{"compound": "BiO2", "space_group": "F-43m", "method": "DFT (r2SCAN)", "atomic volume [Å³/atom]": 14.4, "observed": "BiO2 (P21/m): volume = 23.80 Å³/atom (298 K, diffraction)"}